DFT results

r²SCAN gives SnC (tin monocarbide) [Imm2] (remark: doubtful: it includes the strain energy of another functional's geometry) an enthalpy of formation of 1.0 eV/atom.

TPSS gives In3AlP2As2 [R3m] (remark: doubtful: it includes the strain energy of another functional's geometry) an enthalpy of formation of -0.3 eV/atom.

GGA-PBEsol gives SrFe$_{2}$ZrO$_{6}$ [P4/mmm] (remark: doubtful: it includes the strain energy of another functional's geometry) an enthalpy of formation of -2.1 eV/atom.

SevenNet-0 (machine-learned potential) predicts that HfGe2Si3N8 [C2] has an enthalpy of formation of -0.7 eV/atom.

GGA-PBE predicts that TlGaPAs [I$\bar{4}$m2] has an enthalpy of formation of -0.1 eV/atom.

r²SCAN gives Ta2Nb3P5 [C2/m] an enthalpy of formation of -0.6 eV/atom.

SCAN predicts that orthorhombic germanium(II) selenide (remark: doubtful: it includes the strain energy of another functional's geometry) has an enthalpy of formation of -0.2 eV/atom. Experimentally, GeSe (Pnma) has a formation enthalpy of -50.3 kJ/mol (298.15 K).

rev-vdW-DF2 predicts that Li$_{2}$IrGa [F$\bar{4}$3m] has an enthalpy of formation of -0.4 eV/atom.

DFT-LDA gives CsKClI [R3m] an enthalpy of formation of -2.0 eV/atom.

WC gives willemite-II Si3N4 [I-43d] an enthalpy of formation of -1.1 eV/atom. In experiments on Si3N4 (P63), the formation enthalpy is -828 kJ/mol (powder, 298.15 K, fluorine combustion calorimetry).

GGA-PBEsol predicts that MnSnTa$_{2}$O$_{8}$ [C2/m] has an enthalpy of formation of -2.2 eV/atom.

GGA-PBEsol gives PtPdNi$_{2}$Ge$_{4}$ [Pm] (remark: doubtful: it includes the strain energy of another functional's geometry) an enthalpy of formation of -0.4 eV/atom.

GGA-PBE predicts that ordered Hg$_{0.5}$Zn$_{0.5}$Se [P6$_{3}$mc] has an enthalpy of formation of -0.4 eV/atom.

r2SCAN+rVV10 predicts that Ta$_{5}$NbC$_{6}$ [Pmmm] (remark: doubtful: it includes the strain energy of another functional's geometry) has an enthalpy of formation of -0.7 eV/atom.

GGA-PBE gives InTe (indium(II) telluride) [P$\bar{6}$m2] (remark: doubtful: it includes the strain energy of another functional's geometry) an enthalpy of formation of -0.3 eV/atom. As measured, InTe (I4/mcm) has a formation enthalpy of -17.2 kcal/mol (298 K).

BLYP gives Ba2TiSnO6 [P4/mmm] (remark: doubtful: it includes the strain energy of another functional's geometry) an enthalpy of formation of -2.7 eV/atom.